Computed values

With DFT-PBEsol, we obtain for Cu₂AuLa₃ (P4/mmm) a lowest Γ-point phonon frequency excluding acoustic modes (imaginary reported as negative) of 39.39 cm-1. Calculations on RuV₅ (Cmmm) (ε_biax = -1.5% in the (100) plane) with optB88-vdW yield a DOS within ~0.2 eV of E_F of 0.895 states/eV per atom. With r2SCAN+SOC, we obtain for ZnZrTi₂ (P4mm) a ΔH_f of -0.12 eV per atom. Calculations on ScSbO₄ (I4₁/a) with AM05 (remark: doubtful: it includes the strain energy of another functional's geometry) yield a ΔH_f of -2.16 eV per atom. With DFT-HSE06, we obtain for Al₄N₃As (P3m1) (3 GPa) a lowest Γ-point phonon frequency excluding acoustic modes (imaginary reported as negative) of -34.97 cm-1. With MN15-L, we obtain for CrTi₂ (Cmcm) (uniaxially strained by +2.4% along [010]) a calculated E_g of 0.00 eV. Calculations on Pt₂Ru₂TiHf₃Sb₄ (C2) with SevenNet-l3i5 (machine-learned potential) yield an isotropic aggregate V_S of 1.958 km s⁻¹ and an elastic Debye temperature θ_D of 238.1 K. With DFT-PBEsol, we obtain for SnAlY₆C₂ (Fm-3m) a ν_H of 0.186, a polycrystalline longitudinal sound velocity of 5.896 km s⁻¹, an isotropic aggregate V_S of 3.662 km s⁻¹ and an elastic Debye temperature θ_D of 425.1 K. With rVV10, we obtain for titanium(II) fluoride (TiF₂) (R3m) a V/N of 11.8 Å³ per atom. Experiment gives TiF2 (Fm-3m) a volume of 11.42 Å³/atom (diffraction). Calculations on CuAu-ordered copper aluminium disulphide with DFT-HSE06 yield a calculated lowest direct bandgap of 2.808 eV. Experimentally, CuAlS2 (chalcopyrite, I-42d) has a band gap of 3.5 eV (298 K). Calculations on SbTe₅ (P2/m) (ε_biax = +2% in the (001) plane) with DFT (LDA) yield a calculated E_g of 0.00 eV. With DFT-HSE06, we obtain for SnHgCu₂Se₂Te₂ (Fmm2) (uniaxially strained by -1% along [010]) (remark: doubtful) a calculated lowest direct bandgap of 0.231 eV. With r2SCANh, we obtain for AlGa₂InAs₄ (Pmm2) (ε_biax = -1.6% in the (001) plane) a calculated E_g of 1.43 eV. With DFT-r2SCAN, we obtain for Fe₂GdSi₂ (I4/mmm) (remark: doubtful: the cell isn't fully relaxed) a DOS within ~0.4 eV of E_F of 0.640 states/eV per atom, a near-E_F spin polarization of -19.75 % and a largest local magnetic moment (spin contribution) of 7.154 μ_B. With PET-OMat-S (machine-learned potential), we obtain for Al₆ScY (P-6m2) a G_VRH of 36.60 GPa, a Young's modulus (Voigt–Reuss–Hill average) of 93.64 GPa, a c11 of 96.68 GPa, a c12 of 48.29 GPa, a c13 of 55.59 GPa and a c33 of 133.8 GPa. With DFT-r2SCAN, we obtain for magnesium metavanadate (MgV₂O₆) (C2/m) a lowest Γ-point phonon frequency excluding acoustic modes (imaginary reported as negative) of 107.2 cm-1.